Crystal; Space group; Case; Method; Remark; Result; observed
cubic V4GaSe8; F-43m, no. 216; keeping the V4GaS8 lattice; SCAN; -; DOS within ~0.4 eV of E_F 0.630 states/eV per atom; -
trigonal Se; P3221, no. 154; (0001)-plane biaxial strain: +1.6%; PBEsol+D3; -; "strain energy per atom 1.990 meV per atom; direction-averaged in-plane stress σ_ip (positive for tension) 0.807 GPa"; -
KCo2Zn9; P6/mmm; -; MACE-MPA-0 (machine-learned potential); -; lowest ω_opt(Γ) (< 0 if imaginary) -44.56 cm-1; -
BaGe; Cmcm; -; DFT (LDA); -; DOS within ~0.2 eV of E_F 0.312 states/eV per atom; -
rhombohedral MnNi; R-3m, no. 166; -; DFT (LDA); doubtful; volume 10 Å³/atom; MnNi (P4/mmm): volume = 11.89 Å³/atom (diffraction)
orthorhombic MgPb; Pmma, no. 51; (001)-plane biaxial strain: +3%; MACE-MPA-0 (machine-learned potential); "doubtful: the result may have an error that comes from the set-up or the analysis; without LO-TO splitting"; highest optical phonon frequency at Γ 155 cm-1; -
monoclinic ordered Sn0.25Si0.25Ge0.5; Cm, no. 8; (100)-plane biaxial strain: -1%; DFT-PBEsol; -; volume 24 Å³/atom; -
monoclinic IrCoCu4Al6; P2/m, no. 10; at 12 GPa; DFT-PBEsol; -; volume 13 Å³/atom; -